Computed values

1. LaYAl2O6 (R32, No. 155), 8 GPa: MACE-MPA-0 (machine-learned potential) volume per atom 10.4 Å³ per atom
2. tetragonal zirconia: r²SCAN+rVV10 volume per atom 11.2 Å³ per atom; vs experimental value: volume = 11.16 Å³/atom (diffraction)
3. MgCd3S2Se2 (Cm), -1% biaxial strain in the (001) plane: DFT-PBEsol volume per atom 25.7 Å³ per atom
4. LaPt2GeSi (Pmm2, No. 25): DFT-PBEsol volume per atom 18.4 Å³ per atom
5. ZnGePSb (Pmm2, No. 25): DFT-PBE volume per atom 24.9 Å³ per atom
6. MnNiF4 (Cmmm, No. 65), biaxial ε∥ = +2%, (001) plane: DFT-PBEsol volume per atom 12.0 Å³ per atom
7. ScInN2 (P4/mmm, No. 123): DFT-PBEsol volume per atom 11.9 Å³ per atom
8. hcp tantalum: EAM (force field) (remark: doubtful: it relaxed to a cell whose proportions differ from the given one's by over 8%) volume per atom 17.7 Å³ per atom; vs experimental value: Ta (P-421m): volume = 18.44 Å³/atom (295 K, diffraction)